crystal & symmetry & case & method & remark & calculated band gap [eV] & experiment \\
\hline
orthorhombic PbSnFe & Ima2, No. 46 & antiferromagnetic order between adjacent (001) planes & HISS & - & 0.00 & - \\
orthorhombic Pt14MoV & Imm2, No. 44 & - & r2SCAN+rVV10 & - & 0.00 & - \\
Cu2Sn3Pb & Pn-3m & - & HISS & - & 0.00 & - \\
tetragonal Al2CuPSe2 & I-4m2, No. 119 & - & PBEsol+D3(BJ) & - & 0.91 & - \\
rhombohedral Al2V3C2N3 & R3m, No. 160 & - & r2SCAN & - & 0.00 & - \\
Ba4PtLi & C2/m & - & PBEsol & - & 0.00 & - \\
monoclinic GeO2 & C2/m, No. 12 & - & PBEsol & - & 3.52 & GeO2 (rutile, P42/mnm): band gap = 4.6 eV (single crystal, spectroscopic ellipsometry) \\
orthorhombic AgSbS2 & Pnma, No. 62 & under 3 GPa & M08-HX & - & 4.55 & AgSbS2 (phase not stated) at ambient pressure: band gap = 1.73 eV \\
monoclinic NbSeS & Pm, No. 6 & - & HSE06+D3(BJ) & - & 0.00 & - \\
Cr3WTi2C6 & C2/m & -4.5% uniaxial strain along [010] & BEEF-vdW & - & 0.00 & - \\
α-SrSiO3 & C2/c, No. 15 & +1.2% [010] uniaxial strain & PBEsol & - & 4.60 & - \\
chalcopyrite SnCdP2 & I-42d, No. 122 & biaxially strained by -1.5% in the (001) plane & MS-B86bl & - & 0.80 & unstrained SnCdP2 (I-42d): band gap = 1.23 eV (77 K, direct, A transition, photoluminescence) \\
Pb2Bi2S3Po2 & P-3m1 & - & HSE06 & - & 0.62 & - \\
C2N2O3 & Pnma & - & PBEsol+D3(BJ) & - & 2.55 & - \\
tetragonal Tl4O5Te & I4/m, No. 87 & - & r2SCAN & - & 1.69 & - \\
rhombohedral Ti3La4O12 & R-3, No. 148 & biaxially strained by -1% in the (11-20) plane & HSE06 & - & 4.46 & unstrained Ti3La4O12 (R-3): band gap = 3.95 eV (powder, diffuse reflectance onset) \\
tetragonal Co4FeMn3 & P4/mmm, No. 123 & - & HSE06 & - & 0.00 & - \\
orthorhombic LuTeF & Cmcm, No. 63 & - & HSE06+D3(BJ) & - & 2.19 & - \\
C6H18Si2Te & C2/c & - & LDA & - & 3.56 & - \\
orthorhombic Au3Co3Mn2 & Pmmm, No. 47 & lattice fixed to that of Mn2Pd3Au3 & HISS & doubtful: the cell isn't fully relaxed & 0.00 & - \\
YNbO4 & P-4m2 & - & HSE06 & - & 3.15 & YNbO4 (C2/c): band gap = 4.4 eV (transmittance) \\
monoclinic P2Te3 & C2/m, No. 12 & - & r2SCAN+D3(BJ) & - & 0.00 & - \\
tetragonal Nb5Se4 & I4/m, No. 87 & +1.5% [100] uniaxial strain & HSE06 & - & 0.00 & unstrained Nb5Se4 (I4/m): band gap = 0 eV (a metal, no gap) \\
Sc2Ti2CdSb & I4mm & - & r2SCAN+rVV10 & - & 0.00 & - \\